Within DFT (PBEsol), Bi<sub>2</sub>O<sub>10</sub>Te<sub>3</sub> (No. 15) (-1.5% (001) biaxial strain) is found to have a volume of 15.5 Å³ per atom. Within MACE-MPA-0+D3(BJ) (machine-learned potential), InSbS3 (P3m1) is found to have a volume of 23.1 Å³ per atom. C<sub>16</sub>H<sub>6</sub>F<sub>4</sub>N<sub>2</sub>O<sub>2</sub> (No. 14) was studied in r2SCAN+D3(BJ)-ATM, where its volume equals 10.1 Å³ per atom. In the lab, it shows a volume of 10.29 Å³/atom (100 K, diffraction). Within DFT (PBEsol), CoHf<sub>3</sub>RuSi<sub>4</sub> (No. 8) is found to have a volume of 15.3 Å³ per atom. tetradymite-type Bi2Te2Se (R-3m) (+0.75% uniaxial strain along [1-100]) was studied in MACE-MPA-0+D3(BJ) (machine-learned potential), where its volume equals 32.1 Å³ per atom. Within PET-OMat-S (machine-learned potential), Al<sub>5</sub>CoTaTi<sub>3</sub> (No. 99) is found to have a volume of 15.4 Å³ per atom. Within PET-OMAD-S (machine-learned potential), Cd3Zn5S4Se4 (P3m1) (at 6 GPa) is found to have a volume of 21.0 Å³ per atom. CoFePd<sub>4</sub>Si<sub>10</sub> (No. 12) was studied in DFT (PBEsol), where its volume equals 12.9 Å³ per atom.